crystal & symmetry & theory & V/N [A^3/atom] & measured \\
\hline
Ca₃ZnAl₄ & No. 59 & r2SCAN meta-GGA & 25 & - \\
Y4NiCr3O12 & P-1 & r2SCAN+U & 11 & - \\
RbTl3U2Se6 & C2/m & r2SCAN+rVV10 & 31 & - \\
Zr4Ti3 & P63/m & r2SCAN meta-GGA & 21 & - \\
ordered Ti₂Te₂.₅S₀.₅ & No. 12 & r2SCAN meta-GGA & 24 & - \\
Ba₅AlI₅ & No. 12 & r2SCAN+rVV10 & 48 & - \\
Fr3K(TeO3)2 & P-3m1 & r2SCAN+rVV10 & 25 & - \\
CePdSn & P-62m & r2SCAN meta-GGA & 23 & CePdSn (Pnma): volume = 23.61 Å³/atom (diffraction) \\
YFeC & No. 131 & r2SCAN meta-GGA & 16 & - \\
PdAl₂ & No. 62 & r2SCAN meta-GGA & 15 & - \\
Ag6ThF12 & R-3 & r2SCAN meta-GGA & 16 & - \\
Ca₃CoO₆ & No. 5 & r2SCAN+U & 13 & - \\
Li₄ScCrO₆ & No. 5 & r2SCAN+U & 9 & - \\
Y₃Cu₄Al₇ & No. 12 & r2SCAN meta-GGA & 18 & - \\
ordered W₀.₃₇₅Mo₀.₆₂₅ & No. 229 & r2SCAN meta-GGA & 16 & - \\
zero-dimensional perovskite Cs₄SnBr₆ & - & r2SCAN+rVV10 & 41 & - \\
Ca₂CdSb₂ & No. 36 & r2SCAN+rVV10 & 29 & Ca2CdSb2 (Pnma): volume = 29.25 Å³/atom (120 K, diffraction) \\
ZrAgSn & No. 186 & r2SCAN meta-GGA & 21 & - \\
Ti5InGa3 & P63/mcm & r2SCAN meta-GGA & 17 & - \\
Zr₃Ti₂Ge₃ & No. 193 & r2SCAN meta-GGA & 18 & - \\
KTlPb2Br6 & R3 & r2SCAN+rVV10 & 37 & - \\
Ba₃Ca(CN₂)N₂ & No. 62 & r2SCAN meta-GGA & 21 & - \\
CsRbCuP & No. 11 & r2SCAN+rVV10 & 30 & - \\
Sc₆Ru₅In & No. 71 & r2SCAN meta-GGA & 17 & - \\